Nb2NiAl3 (space group P63/mmc); r²SCAN+rVV10; calculated energy gap: 0.00 eV
Ti3Ru5 (space group P-6m2); HSE06; calculated energy gap: 0.00 eV
aluminum monoxycarbide (space group R-3m), (11-20) biaxial strain, ε = +2%; M06; calculated energy gap: 2.39 eV
AlB3As2P2 (space group Fmm2); GW (G0W0@r²SCAN); calculated energy gap: 1.41 eV
zinc indium selenide (space group P-42m), (001) biaxial strain, ε = -2%; HISS; calculated energy gap: 2.34 eV; vs lab value: unstrained ZnIn2Se4 (I-4): band gap = 1.82 eV
ZrSn3Te8 (space group P2/m); HSE06; calculated energy gap: 0.00 eV
RbNaOsO4 (space group I-4); HSE06; calculated energy gap: 2.54 eV
Cu2Sn2Ca3As4 (space group P-3m1); HSE06 (remark: doubtful); calculated energy gap: 0.25 eV
PdMoSe4 (space group P21/c); HSE06; calculated energy gap: 0.00 eV
GaTi4C2Se (space group P-6m2); r²SCAN; calculated energy gap: 0.00 eV
SnPdSb2 (space group Cmmm); r²SCAN; calculated energy gap: 0.00 eV
Ni3PtSr2 (space group R-3m); HSE06; calculated energy gap: 0.00 eV
Al2Ag2S3Se (space group C2); M06-SX; calculated energy gap: 3.12 eV
molybdenum dinitride (space group P63/mmc), under 5 GPa; BLYP; calculated energy gap: 1.09 eV
TiNiAl2 (space group Cmcm); HISS; calculated energy gap: 0.00 eV
Nb2Pb2O7 (space group C2/m), in the Sn2Nb2O7 lattice; evGW0@r²SCAN (remark: doubtful: the step to a band edge, which was taken from another method's bands, may not hold here); calculated energy gap: 4.28 eV
IrCoRu2Mo2Si6 (space group Fmm2), sheared by +3.6% between the [010] and [001] axes; HSE06; calculated energy gap: 0.00 eV
Pb2Rb2STe2 (space group C2/m); PBE0; calculated energy gap: 2.05 eV
Zn2GeSiN4 (space group I-42m), uniaxial strain ∥ [001]: -2%; GW (G0W0@r²SCAN); calculated energy gap: 3.44 eV
InAg2Ti (space group F-43m), in the ZrAg2In lattice; rMS-RPBEl; calculated energy gap: 0.00 eV
TlLi2PO4 (space group I-42m); HSE06; calculated energy gap: 4.54 eV
InCdWF6 (space group P312); WC (remark: doubtful: a missing or small moment may come from starting with too little spin, or none); calculated energy gap: 0.00 eV
Ti2GeSi3 (space group Pmm2); LDA (VWN); calculated energy gap: 0.00 eV
GaIn4P2Sb3 (space group R3m), (0001) biaxial strain, ε = +0.8%; LDA; calculated energy gap: 0.00 eV